ordered In0.75Ga0.25As (P-4m2) / PBEsol / arithmetic mean of the Voigt and Reuss shear moduli: 28.57 GPa / E_VRH: 73.68 GPa / stiffness matrix element C11: 101.0 GPa / stiffness matrix element C12: 28.00 GPa / stiffness matrix element C13: 45.68 GPa / stiffness matrix element C33: 84.38 GPa
Y4As3P (Pm-3m) / LDA / arithmetic mean of the Voigt and Reuss shear moduli: 59.85 GPa / E_VRH: 147.1 GPa / frequency of the highest optical mode at Γ in the computed cell: 246.0 cm^-1 / enthalpy of mixing ΔH_mix from the Fm-3m end members YAs and YP: 6.886 meV atom⁻¹ / Poisson's ratio (Voigt–Reuss–Hill average): 0.229 / v_L (polycrystal): 5.522 km s⁻¹
ordered GaP0.5Sb0.5 (P3m1) / PET-OMAD-S (machine-learned potential) / arithmetic mean of the Voigt and Reuss shear moduli: 31.08 GPa / E_VRH: 79.66 GPa / stiffness matrix element C11: 103.6 GPa / stiffness matrix element C12: 44.13 GPa / stiffness matrix element C13: 29.40 GPa / stiffness matrix element C33: 134.7 GPa
Be2C (Fm-3m) / PBEsol / arithmetic mean of the Voigt and Reuss shear moduli: 238.4 GPa / E_VRH: 517.0 GPa / stiffness matrix element C11: 583.1 GPa / stiffness matrix element C12: 19.38 GPa / stiffness matrix element C44: 213.1 GPa [experiment: Young's modulus 313.81 GPa (293 K)]
Si2CSn (Fmm2), uniaxial strain ∥ [001]: +1% / PBEsol / arithmetic mean of the Voigt and Reuss shear moduli: 52.38 GPa / E_VRH: 133.2 GPa / elastic strain energy: 0.770 meV atom⁻¹ / applied uniaxial stress (σ > 0 for tension): 1.422 GPa / Poisson's ratio (Voigt–Reuss–Hill average): 0.271 / v_L (polycrystal): 6.332 km s⁻¹
3C-SiC (F-43m) / PET-OMAD-S (machine-learned potential) / arithmetic mean of the Voigt and Reuss shear moduli: 172.9 GPa / E_VRH: 408.1 GPa / stiffness matrix element C11: 369.9 GPa / stiffness matrix element C12: 134.2 GPa / stiffness matrix element C44: 223.6 GPa / Poisson's ratio (Voigt–Reuss–Hill average): 0.180 [experiment: shear modulus 168.3 GPa (β, cubic), Young's modulus 466 GPa (β, CVD material, approximate value), C11 390 GPa (cubic), C12 132 GPa (give or take 10), C44 236 GPa, Poisson's ratio 0.21 (β, ceramic)]
YPb3S4 (Pm-3m) / PBEsol / arithmetic mean of the Voigt and Reuss shear moduli: 21.60 GPa / E_VRH: 58.39 GPa / frequency of the highest optical mode at Γ in the computed cell: 170.9 cm^-1 / enthalpy of mixing ΔH_mix from the Fm-3m end members YS and PbS: 106.0 meV atom⁻¹ / Poisson's ratio (Voigt–Reuss–Hill average): 0.351 / v_L (polycrystal): 3.648 km s⁻¹
CaCN2 (R-3m) / PBEsol / arithmetic mean of the Voigt and Reuss shear moduli: 19.58 GPa / E_VRH: 54.03 GPa / stiffness matrix element C11: 103.0 GPa / stiffness matrix element C12: 38.46 GPa / stiffness matrix element C13: 56.80 GPa
YLuP2O8 (I-4m2) / PBE / arithmetic mean of the Voigt and Reuss shear moduli: 63.33 GPa / E_VRH: 164.6 GPa / frequency of the highest optical mode at Γ in the computed cell: 1024 cm^-1 / Poisson's ratio (Voigt–Reuss–Hill average): 0.299 / v_L (polycrystal): 6.522 km s⁻¹ / polycrystalline transverse sound velocity: 3.491 km s⁻¹
ordered Mg3Sb1.5As0.5 (Cm) / PET-OMAD-S (machine-learned potential) / arithmetic mean of the Voigt and Reuss shear moduli: 15.90 GPa / E_VRH: 42.58 GPa / frequency of the highest optical mode at Γ in the computed cell: 297.9 cm^-1 / enthalpy of mixing ΔH_mix from the P-3m1 end members Mg3Sb2 and Mg3As2: 13.18 meV atom⁻¹ / Poisson's ratio (Voigt–Reuss–Hill average): 0.339 / v_L (polycrystal): 4.058 km s⁻¹
zinc-blende GaAs (F-43m), +1.5% biaxial strain in the (001) plane / PBEsol / arithmetic mean of the Voigt and Reuss shear moduli: 42.12 GPa / E_VRH: 103.9 GPa / elastic strain energy: 3.060 meV atom⁻¹ / Poisson's ratio (Voigt–Reuss–Hill average): 0.233 / v_L (polycrystal): 4.819 km s⁻¹ [experiment: unstrained GaAs (F-43m): shear modulus 46.6 GPa, Young's modulus 118 GPa, Poisson's ratio 0.24, longitudinal speed of sound 5.15 km/s (acoustic velocity for backward Brillouin scattering)]
PdPt3 (Pm-3m) / PBEsol / arithmetic mean of the Voigt and Reuss shear moduli: 71.93 GPa / E_VRH: 198.2 GPa / frequency of the highest optical mode at Γ in the computed cell: 210.6 cm^-1 / ΔE_mix vs. Fm-3m Pd and Fm-3m Pt: -24.95 meV atom⁻¹ / Poisson's ratio (Voigt–Reuss–Hill average): 0.378 / v_L (polycrystal): 4.349 km s⁻¹
ordered NaI0.5Br0.5 (P4/mmm) / PBEsol / arithmetic mean of the Voigt and Reuss shear moduli: 10.18 GPa / E_VRH: 25.84 GPa / frequency of the highest optical mode at Γ in the computed cell: 167.6 cm^-1 / enthalpy of mixing ΔH_mix from the Fm-3m end members NaI and NaBr: 20.98 meV atom⁻¹ / Poisson's ratio (Voigt–Reuss–Hill average): 0.270 / v_L (polycrystal): 3.025 km s⁻¹
ordered GaAs0.75Sb0.25 (I-42m) / PET-OMAD-S (machine-learned potential) / arithmetic mean of the Voigt and Reuss shear moduli: 36.83 GPa / E_VRH: 91.62 GPa / stiffness matrix element C11: 92.90 GPa / stiffness matrix element C12: 42.38 GPa / stiffness matrix element C13: 43.19 GPa / stiffness matrix element C33: 92.99 GPa
A15 V3Si (Pm-3n) / PET-OMAD-S (machine-learned potential) / arithmetic mean of the Voigt and Reuss shear moduli: 86.07 GPa / E_VRH: 224.1 GPa / stiffness matrix element C11: 315.1 GPa / stiffness matrix element C12: 125.2 GPa / stiffness matrix element C44: 80.63 GPa / Poisson's ratio (Voigt–Reuss–Hill average): 0.302 [experiment: Young's modulus 213 GPa (ultrasonic), C11 287.3 GPa (A15, single crystal, 298 K), C12 120.9 GPa (A15, single crystal, 298 K), C44 77.1 GPa (A15, single crystal, 77 K), Poisson's ratio 0.298]
HfSiO (P4/nmm) / PET-OMAD-S (machine-learned potential) / arithmetic mean of the Voigt and Reuss shear moduli: 107.7 GPa / E_VRH: 270.1 GPa / stiffness matrix element C11: 313.9 GPa / stiffness matrix element C12: 127.1 GPa / stiffness matrix element C13: 83.41 GPa / stiffness matrix element C33: 438.9 GPa
TaMoC2 (P-3m1) / PET-OMAD-S (machine-learned potential) / arithmetic mean of the Voigt and Reuss shear moduli: 204.1 GPa / E_VRH: 504.9 GPa / stiffness matrix element C11: 532.4 GPa / stiffness matrix element C12: 157.7 GPa / stiffness matrix element C13: 210.3 GPa / stiffness matrix element C33: 691.5 GPa
LiIrIn2 (Fm-3m) / PET-OMAD-S (machine-learned potential) / arithmetic mean of the Voigt and Reuss shear moduli: 37.87 GPa / E_VRH: 101.9 GPa / stiffness matrix element C11: 129.1 GPa / stiffness matrix element C12: 100.1 GPa / stiffness matrix element C44: 70.37 GPa / Poisson's ratio (Voigt–Reuss–Hill average): 0.345
LaScAs2 (P4/mmm) / PET-OMAD-S (machine-learned potential) / arithmetic mean of the Voigt and Reuss shear moduli: 28.37 GPa / E_VRH: 74.14 GPa / frequency of the highest optical mode at Γ in the computed cell: 204.3 cm^-1 / enthalpy of mixing ΔH_mix from the Fm-3m end members ScAs and LaAs: 146.4 meV atom⁻¹ / Poisson's ratio (Voigt–Reuss–Hill average): 0.307 / v_L (polycrystal): 4.279 km s⁻¹
hexagonal diamond (carbon) / PET-OMAD-S (machine-learned potential) / arithmetic mean of the Voigt and Reuss shear moduli: 491.3 GPa / E_VRH: 1067 GPa / stiffness matrix element C11: 1122 GPa / stiffness matrix element C12: 133.4 GPa / stiffness matrix element C13: 18.92 GPa / stiffness matrix element C33: 1277 GPa [experiment: C (diamond, Fd-3m): shear modulus 536 GPa (Voigt average of single-crystal constants), Young's modulus 1000 GPa (type IIa)]
Nb4CN2 (I4/mmm) / PET-MAD-S 1.6 (machine-learned potential) / arithmetic mean of the Voigt and Reuss shear moduli: 101.0 GPa / E_VRH: 264.9 GPa / stiffness matrix element C11: 482.6 GPa / stiffness matrix element C12: 106.4 GPa / stiffness matrix element C13: 138.5 GPa / stiffness matrix element C33: 380.9 GPa
SrCaCd4P4 (C2/m) / PET-OMAD-S (machine-learned potential) / arithmetic mean of the Voigt and Reuss shear moduli: 34.41 GPa / E_VRH: 85.63 GPa / frequency of the highest optical mode at Γ in the computed cell: 288.2 cm^-1 / enthalpy of mixing ΔH_mix from the P-3m1 end members CaCd2P2 and SrCd2P2: 4.367 meV atom⁻¹ / Poisson's ratio (Voigt–Reuss–Hill average): 0.244 / v_L (polycrystal): 4.425 km s⁻¹
GeSi3 (P-4m2) / PBEsol / arithmetic mean of the Voigt and Reuss shear moduli: 59.21 GPa / E_VRH: 145.0 GPa / stiffness matrix element C11: 174.3 GPa / stiffness matrix element C12: 31.15 GPa / stiffness matrix element C13: 57.65 GPa
half-Heusler TiPdGe / PET-OMat-S (machine-learned potential) / arithmetic mean of the Voigt and Reuss shear moduli: 55.38 GPa / E_VRH: 146.2 GPa / stiffness matrix element C11: 181.4 GPa / stiffness matrix element C12: 111.8 GPa / stiffness matrix element C44: 75.59 GPa / Poisson's ratio (Voigt–Reuss–Hill average): 0.320
rock-salt SrO (Fm-3m) / PBEsol / arithmetic mean of the Voigt and Reuss shear moduli: 59.74 GPa / E_VRH: 148.0 GPa / stiffness matrix element C11: 184.9 GPa / stiffness matrix element C12: 49.03 GPa / stiffness matrix element C44: 54.81 GPa / Poisson's ratio (Voigt–Reuss–Hill average): 0.238 [experiment: shear modulus 58.72 GPa (rock salt, single crystal, 300 K, Hill average from single-crystal constants, ultrasonic pulse), Young's modulus 142.3 GPa (300 K, Hill average of single-crystal elastic constants), C11 172.6 GPa (single crystal, 200 K), C12 42.5 GPa (single crystal, 240 K), C44 56 GPa (NaCl type, single crystal, 298 K), Poisson's ratio 0.21]
HfZrTiN3 (I4mm) / SevenNet-0 (machine-learned potential) / arithmetic mean of the Voigt and Reuss shear moduli: 110.0 GPa / E_VRH: 292.4 GPa / stiffness matrix element C11: 441.2 GPa / stiffness matrix element C12: 277.5 GPa / stiffness matrix element C13: 168.4 GPa / stiffness matrix element C33: 466.1 GPa
NaI (Fm-3m) / PET-OMAD-S (machine-learned potential) / arithmetic mean of the Voigt and Reuss shear moduli: 8.70 GPa / E_VRH: 21.97 GPa / stiffness matrix element C11: 33.78 GPa / stiffness matrix element C12: 6.21 GPa / stiffness matrix element C44: 6.34 GPa / Poisson's ratio (Voigt–Reuss–Hill average): 0.262 [experiment: shear modulus 8.59 GPa (NaCl structure, polycrystal, 298 K, Voigt-Reuss-Hill average of single-crystal constants, from single-crystal elastic constants), Young's modulus 22 GPa, C11 29.31 GPa (single crystal, 293 K, ultrasonic), C12 9 GPa (single crystal), C44 7.37 GPa (single crystal, 293 K, ultrasonic), Poisson's ratio 0.261 (rock salt, single crystal, 300 K, Hill average of single-crystal constants, resonance)]
ordered Mg2Sn0.75Ge0.25 (Pm-3m) / PET-OMAD-S (machine-learned potential) / arithmetic mean of the Voigt and Reuss shear moduli: 25.09 GPa / E_VRH: 62.23 GPa / frequency of the highest optical mode at Γ in the computed cell: 275.0 cm^-1 / enthalpy of mixing ΔH_mix from the Fm-3m end members Mg2Ge and Mg2Sn: 9.967 meV atom⁻¹ / Poisson's ratio (Voigt–Reuss–Hill average): 0.240 / v_L (polycrystal): 4.567 km s⁻¹
YScInN3 (P3m1) / PET-OMAD-S (machine-learned potential) / arithmetic mean of the Voigt and Reuss shear moduli: 98.21 GPa / E_VRH: 248.7 GPa / stiffness matrix element C11: 335.6 GPa / stiffness matrix element C12: 110.5 GPa / stiffness matrix element C13: 94.31 GPa / stiffness matrix element C33: 324.6 GPa
Zn2SSe (P-4m2), -2% biaxial strain in the (001) plane / PBEsol / arithmetic mean of the Voigt and Reuss shear moduli: 30.96 GPa / E_VRH: 81.98 GPa / stiffness matrix element C11: 129.2 GPa / stiffness matrix element C12: 38.38 GPa / stiffness matrix element C13: 63.35 GPa
Pt2Ga3 (P-3m1) / PET-OMAD-S (machine-learned potential) / arithmetic mean of the Voigt and Reuss shear moduli: 44.41 GPa / E_VRH: 120.4 GPa / stiffness matrix element C11: 187.1 GPa / stiffness matrix element C12: 102.1 GPa / stiffness matrix element C13: 111.8 GPa / stiffness matrix element C33: 233.2 GPa
WAlN2 (P3m1) / PET-OMAD-S (machine-learned potential) / arithmetic mean of the Voigt and Reuss shear moduli: 93.50 GPa / E_VRH: 249.6 GPa / stiffness matrix element C11: 357.7 GPa / stiffness matrix element C12: 204.4 GPa / stiffness matrix element C13: 139.6 GPa / stiffness matrix element C33: 614.4 GPa